Crystal; Space group; Case; Functional; Remark; Result; measured
lead hafnate (PbHfO₃); P1̄; O-site N (NO) (next to 3 Hf), on 1 of 18 sublattice sites; DFT-HSE06; doubtful: a missing or small moment may come from starting with too little spin, or none; "theoretical widest gap near the Fermi level 2.833 eV; theoretical gap between filled and empty levels 0.000 eV"; undoped PbHfO3 (perovskite, Pbam): band gap 3.4 eV (optical measurement)
magnesium oxalate (MgC₂O₄); P2₁/c; -; SCAN+rVV10; -; "theoretical widest gap near the Fermi level 4.141 eV; theoretical gap between filled and empty levels 4.141 eV"; -
Si₉Sn; I4̄; neutral Sn vacancy defect (VSn), 40-atom host supercell; mTASK; -; "theoretical widest gap near the Fermi level 0.442 eV; theoretical gap between filled and empty levels 0.000 eV"; -
Se₉Ta₂; P1̄; neutral Se vacancy defect (VSe) (site 4 of 9), 44-atom host supercell; HSE06+D3(BJ); doubtful: the cell, or its vacuum, may be too small for this result; "theoretical widest gap near the Fermi level 1.027 eV; theoretical gap between filled and empty levels 1.027 eV"; -
HfMg₄O₈Sn; F4̄3m; neutral Li in an interstitial position (Liᵢ), 28-atom host supercell; TASK; -; "theoretical widest gap near the Fermi level 3.721 eV; theoretical gap between filled and empty levels 0.000 eV"; -
Cs3Ca3SeI8; Cm; far pair; DFT-HSE06; -; "theoretical widest gap near the Fermi level 2.664 eV; theoretical gap between filled and empty levels 1.641 eV; net spin moment of the cell 2 μB; largest spin moment on one atom 0.737 μB"; -
Mg2Zn4S5Te; P3; Ca substituting for Mg (4-fold site), 1 in 6; DFT-r2SCAN; -; "theoretical widest gap near the Fermi level 2.794 eV; theoretical gap between filled and empty levels 2.794 eV"; -
CoH₂O₅S; C2/c; O-site N (NO) (next to 1 H and 1 S), doped with 10% nitrogen; B3PW91; doubtful: the run may have ended in a false, metastable or unconverged electronic or spin state; "theoretical widest gap near the Fermi level 1.376 eV; theoretical gap between filled and empty levels 1.376 eV; net spin moment of the cell 5 μB; largest spin moment on one atom 2.666 μB"; -
Al₂AsP; Pmm2; -; DFT-PBEsol; -; "theoretical widest gap near the Fermi level 1.259 eV; theoretical gap between filled and empty levels 1.259 eV"; -
In7P3As4; R3; Ge substituting for As (site 2 of 2), 1 in 8; DFT-HSE06; -; "theoretical widest gap near the Fermi level 0.566 eV; theoretical gap between filled and empty levels 0.000 eV"; -
wolframite-type MgMoO4; P2/c; As substituting for Mo, 1 in 4; M05; -; "theoretical widest gap near the Fermi level 2.267 eV; theoretical gap between filled and empty levels 2.255 eV; net spin moment of the cell 1 μB; largest spin moment on one atom 0.443 μB"; undoped MgMoO4 (C2/m): band gap 4.97 eV (single crystal, optical absorption edge)
F₆MoV; R3̄; neutral vanadium vacancy defect (Va_V), 32-atom host supercell; DFT-HSE06; -; "theoretical widest gap near the Fermi level 1.924 eV; theoretical gap between filled and empty levels 1.924 eV; net spin moment of the cell 15 μB; largest spin moment on one atom 1.988 μB"; -